Computed values

At the DFT (PBEsol) level, orthorhombic NbLi2Se2 (Fmm2, orthorhombic) shows a volume of 20.3 Å³/atom.
According to MACE-MPA-0 (machine-learned potential), monoclinic TaLuO4 (P2/c, monoclinic) has a volume of 12.6 Å³/atom. Experimentally, it has a volume of 11.92 Å³/atom (diffraction).
At the PET-OMat-S (machine-learned potential) level, monoclinic Si4GeSn3 (Cm, monoclinic) (biaxial ε_∥ = +1.2%, (001) plane) shows a volume of 26.6 Å³/atom.
At the SCAN level, anti-rutile Ti2N shows a volume of 12.3 Å³/atom. Measurements on it find a volume of 12.37 Å³/atom (diffraction).
According to DFT (PBEsol), cubic perovskite SnCaO3 (Pm-3m, cubic) has a volume of 13.0 Å³/atom. Measurements on it find a volume of 10.97 Å³/atom (diffraction).
According to PW91, tetragonal FeSrO2 (P4/mmm, tetragonal) has a volume of 14.0 Å³/atom. Experimentally, FeSrO2 (P4/mmm) has a volume of 13.84 Å³/atom (diffraction).
According to DFT (PBEsol), In2Ga3As5 (C2) has a volume of 24.8 Å³/atom.
At the PBE+U level, Co2AlO4 (Imma) shows a volume of 9.7 Å³/atom.
At the DFT (PBEsol) level, Zr3N2O3 (Cmcm) shows a volume of 14.1 Å³/atom.
According to DFT (PBEsol), HgBe3S2Te2 (P3m1) has a volume of 20.8 Å³/atom.
According to MACE-MPA-0 (machine-learned potential), orthorhombic GeZrO4 (Cmmm, orthorhombic) has a volume of 11.5 Å³/atom. Measurements on GeZrO4 (I41/a) find a volume of 10.41 Å³/atom (diffraction).
According to rev-vdW-DF2, orthorhombic Al2In2P3Sb (Amm2, orthorhombic) (Imm2 configuration) has a volume of 25.7 Å³/atom.
According to SevenNet-0+D3(BJ) (machine-learned potential), rhombohedral BiLiO3 (R-3c, rhombohedral) has a volume of 12.3 Å³/atom.
According to LDA+U, trigonal Cd2MgO3 (P3m1, trigonal) has a volume of 14.4 Å³/atom.
At the DFT (r2SCAN) level, C40 WSi2 (biaxial ε_∥ = +1%, (11-20) plane) shows a volume of 13.6 Å³/atom. In the lab, unstrained WSi2 (I4/mmm) shows a volume of 13.48 Å³/atom (diffraction).
At the MACE-MPA-0 (machine-learned potential) level, TiNbRuAl (F-43m) (at 5 GPa) shows a volume of 15.6 Å³/atom.
According to r2SCAN+D3(BJ), rock salt SrTe (Fm-3m, cubic) has a volume of 37.0 Å³/atom.
At the CHGNet 0.3.0+D3(BJ) (machine-learned potential) level, rhombohedral InS (R3m, rhombohedral) shows a volume of 26.1 Å³/atom. Experimentally, InS (Pnnm) has a volume of 23.29 Å³/atom (diffraction).
According to PBE+D3(BJ), trigonal NbW3S7Se (P3m1, trigonal) has a volume of 17.9 Å³/atom.
According to PBE+D3, InAlP2 (P3m1) (+0.5% biaxial strain in the (0001) plane) has a volume of 23.3 Å³/atom.
According to PET-OMat-S (machine-learned potential), Hf2NbVO8 (Cmm2) has a volume of 12.2 Å³/atom.
At the DFT (PBEsol) level, calcite-type InBO3 (R-3c) shows a volume of 10.5 Å³/atom. In experiments on it, the volume is 10.36 Å³/atom (296 K, diffraction).
At the rigid-ion Morse (force field) level, tetragonal Ti2ZrBa3O9 (P4/mmm, tetragonal) (biaxial ε_∥ = -2.4%, (001) plane) shows a volume of 13.2 Å³/atom.
At the DFT (PBEsol) level, tetragonal SiGe5 (I-4m2, tetragonal) (at 1.5 gigapascals) shows a volume of 22.0 Å³/atom.
At the DFT (PBEsol) level, Al2PAs (Cm) (at 1.5 GPa) shows a volume of 21.3 Å³/atom.
According to SevenNet-l3i5 (machine-learned potential), beta-AlLi has a volume of 16.0 Å³/atom.
According to DFT (PBEsol), rhombohedral PbBaH6 (R-3m, rhombohedral) has a volume of 13.2 Å³/atom.
At the SevenNet-0 (machine-learned potential) level, rhombohedral LiSbSe2 (R-3m, rhombohedral) shows a volume of 23.6 Å³/atom.
According to PET-OMat-S (machine-learned potential), monoclinic CuVBr2F (P2/m, monoclinic) has a volume of 21.5 Å³/atom.
According to SevenNet-l3i5 (machine-learned potential), bcc Fe (Im-3m, cubic) has a volume of 11.5 Å³/atom. As measured, Fe (Im-3m) has a volume of 11.77 Å³/atom (300 K, diffraction).
At the PBE+D3(BJ) level, trigonal SnHf3S8 (P-3m1, trigonal) shows a volume of 21.8 Å³/atom.
According to PBE+U, hexagonal AlGaCo4O7 (P6_3/mmc, hexagonal) has a volume of 11.4 Å³/atom.